First-principles data

SeICl (P1); rVV10; computed smallest direct gap 0.693 eV
thallium cadmium rhodium chloride TlCdRhCl₆ (P312); r²SCANh; computed smallest direct gap 3.073 eV
cubic barium disilicide, +1% strain applied along the [001] axis; TASK; computed smallest direct gap 0.455 eV [lab value: BaSi2 (Pnma): smallest direct gap 1.39 eV (film, 500 nm, 295 K, direct absorption edge from photocurrent spectrum)]
Na2AlGaTe4 (I-42m); DFT-HSE06; computed smallest direct gap 1.503 eV
ordered In₀.₂₅Al₀.₇₅N (P3m1); HSEsol; computed smallest direct gap 2.534 eV
CsK2InCl6 (R3); B3PW91; computed smallest direct gap 5.577 eV
scandium indium sulfide ScInS₃ (P2₁/m), lattice fixed to that of ScInSe₃; DD-r²SCANH; computed smallest direct gap 3.409 eV
barium gold aluminum oxide Ba₂AuAlO₄ (P4/mmm); TASK; computed smallest direct gap 3.132 eV